Computed values

According to GGA-PBE, a sheet of WCu2S2Se2 (under an in-plane biaxial strain of +0.8%) (remark: doubtful) has an electron affinity of 4.2 eV.
At the r2SCAN meta-GGA level, Ti2ZrHf3N6 in C2/m shows a volume of 11 Å³/atom.
At the vdW-DF level, RbK2Mn2F7 in I4/mmm (remark: not the ground state) shows a hole mass (harmonic mean over directions) of 1.263 m_e and a largest spin moment on one atom of 4.635 μB.
According to GGA-PBEsol, SnSi7 in Amm2 (+1% (001) biaxial strain) (remark: doubtful: the gap is so narrow that the bands may be crossed or inverted) has a computed band gap of 0.1 eV.
According to GGA-PBEsol, ilmenite CdSnO3 in R-3 has a computed band gap of 1.0 eV. Experiment gives CdSnO3 (R-3) a band gap of 3.07 eV (ilmenite).
According to GGA-PBE, Al2YScO6 in I-42m has a hole mass (harmonic mean over directions) of 1.084 m_e.
At the PBE+U level, KNaVF6 in F-43m shows a magnetic moment of 0.1 μB/atom.
According to optB88-vdW, MoWS4 in P-6m2 (in the WMoSe4 lattice) (remark: without LO-TO splitting) has a highest zone-center phonon of 425 cm-1.
According to r2SCAN meta-GGA, HfZr2TiO8 in I-42m (-3% biaxial strain in the (110) plane, other dimensions held) has a lowest optical phonon at the zone centre (negative if imaginary) of 100.1 cm⁻¹.
According to PET-OMAD-S (machine-learned potential), HgMgSe2 in P-4m2 has a volume of 27 Å³/atom.
According to GGA-PBEsol, tetragonal STO (-1% axial strain in the [001] direction) has a lattice constant a of 5.503 Å, a lattice constant c of 7.731 Å, a density of 5.205 g/cm³, a mean distance to the nearest neighbour of 2.080 Å, a shortest distance from O to its first shell of neighbours of 1.933 Å and a longest distance from O to its first shell of neighbours of 1.953 Å. In the lab, unstrained SrTiO3 (I4/mcm) shows a = 5.511, c = 7.796 Å (diffraction). In the lab, unstrained SrTiO3 (Pm-3m) shows a density of 5.1 g/cm³ (synthetic, specific gravity).
At the PBE+SOC level, PbF2 (lead(II) fluoride) in Fm-3m shows a computed smallest direct gap of 4.407 eV. Experimentally, it has a band gap of 5.0 eV (CaF2 type, approximate).